Computed values

orthorhombic NdP3O9 (neodymium metaphosphate) [C222_1, orthorhombic]; r2SCAN+rVV10; mean atomic volume 13.3 Å^3/atom [measured: volume 13.35 Å³/atom (diffraction)]